Al3B5As8 in Pmm2 by LDA → conduction-band effective mass 0.26 m₀
Al3NO3 in R-3m, +1% uniaxial deformation along [0001] by PET-OMat-S+D3(BJ) (machine-learned potential) → volume 9.2 Å³/atom
Hg2SnSe2Te in Imm2 by PET-MAD-S 1.6 (machine-learned potential) → volume 26.7 Å³/atom
CsMnCl3 in R-3m, -1.5% uniaxial deformation along [1-100] by PET-OMat-S (machine-learned potential) (remark: not the ground state) → volume 29.0 Å³/atom [expt.: unstrained CsMnCl3 (R-3m): volume 27.94 Å³/atom (diffraction)]
BaSrHf2O6 in P4/mmm, +6.75% shear strain between [001] and [110] by HSE06@PBE → calculated direct band gap 5.258 eV
rock-salt HfC in Fm-3m, +1% biaxial strain in the (001) plane by SevenNet-0 (machine-learned potential) (remark: without LO-TO splitting) → highest optical phonon frequency at Γ 366 cm^-1
rock-salt TaC in Fm-3m by PBEsol → mean density of states in a window of roughly ±0.2 eV centred on EF 0.305 states/eV per atom, average band velocity magnitude at EF 9.788 10⁵ m/s
YInO3 in R3c by PBEsol → elastic stiffness constant C13 102.7 GPa, elastic stiffness constant C33 175.9 GPa, elastic stiffness constant C44 58.06 GPa, Poisson's ratio from the Hill-averaged bulk and shear moduli 0.331, longitudinal sound velocity vl (polycrystalline) 6.043 km/s, isotropic aggregate VS 3.036 km/s
CdSiSb2 in P4/mmm by PBE → mean density of states in a window of roughly ±0.2 eV centred on EF 0.460 states/eV per atom
ordered TlCl0.5Br0.5 in P4/mmm by PET-MAD-S 1.6 (machine-learned potential) → elastic stiffness constant C44 5.93 GPa, Poisson's ratio from the Hill-averaged bulk and shear moduli 0.330, longitudinal sound velocity vl (polycrystalline) 2.176 km/s, isotropic aggregate VS 1.097 km/s, elastic Debye temperature θD 117.5 K
TaNbN2 in P-6m2, at 12 GPa by LDA → total density of states (TDOS) at EF 0.179 states/eV per atom, average band velocity magnitude at EF 4.903 10⁵ m/s
LiGaHf2O6 in Pmm2, at the lattice parameters of LiInHf2O6 by PBEsol (remark: doubtful) → hole eff. mass (directional harmonic avg.) 6.438 m₀